When GeSc2SeTe3 (Imm2) (+0.8% uniaxial strain along [010]) is calculated with PET-OMat-S (machine-learned potential), the V/N is 28.6 Å³/atom.

We ran DFT (PBEsol) on PbZrO3 (P4mm) and found that its ΔE relative to I4/m is -49.35 meV/atom.

We ran DFT (PBEsol) on MnGe (P213) (+1.5% biaxial strain in the (001) plane) and found that its magnetic moment is 0.97 μ_B/atom. As measured, unstrained MnGe (cubic B20 (FeSi type), P213) has a saturation moment per atom of 1 μB (ceramic, high-field magnetisation).

We ran vdW-DF-cx on 2H-tantalum disulfide (P63/mmc) and found that its density of electronic states g(E) within roughly 0.2 eV on either side of the Fermi level is 0.745 states/eV per atom.

We ran DFT (PBE) on ordered W0.5Mo0.5Ge0.5Si1.5 (Amm2) (-0.75% uniaxial strain along [010]) and found that its E(ε) − E(0) is 1.020 meV/atom and its uniaxial stress (tension positive) is -3.154 GPa.

We ran PET-OMat-S (machine-learned potential) on Na3NbSe4 (I-43m) and found that its heat of formation is -0.96 eV/atom.

We ran DFT (PBE) on V3NiAl2C (Fd-3m) and found that its magnetic moment is 0.00 μ_B/atom.

When BaMnAu2 (P4/mmm) is calculated with SevenNet-0 (machine-learned potential), the bulk modulus is 50 GPa.

We ran RPBE on La2Pd2ZnSn (Pc) (remark: doubtful: it includes the strain energy of another functional's geometry) and found that its heat of formation is -0.66 eV/atom.

When ordered W0.6Mo0.4N (Cm) (+0.5% biaxial strain in the (100) plane) is calculated with DFT (r2SCAN), the V/N is 10.2 Å³/atom.

When WMoSe4 (P-3m1) is calculated with GFN1-xTB (tight binding) (remark: doubtful: it relaxed to a cell whose proportions differ from the given one's by over 8%), the calculated electronic band gap is 0.97 eV. As measured, Mo0.5W0.5Se2 (monolayer, P63/mmc) has an optical gap of 1.57 eV (monolayer, 300 K, photoluminescence).

When MnFe2Pd4Co5 (Pmm2) is calculated with DFT (LDA), the density of electronic states g(E) within roughly 0.4 eV on either side of the Fermi level is 1.093 states/eV per atom, the spin polarisation in the vicinity of the Fermi level is -30.80 % and the max. atomic spin moment ms is 3.570 Bohr magnetons.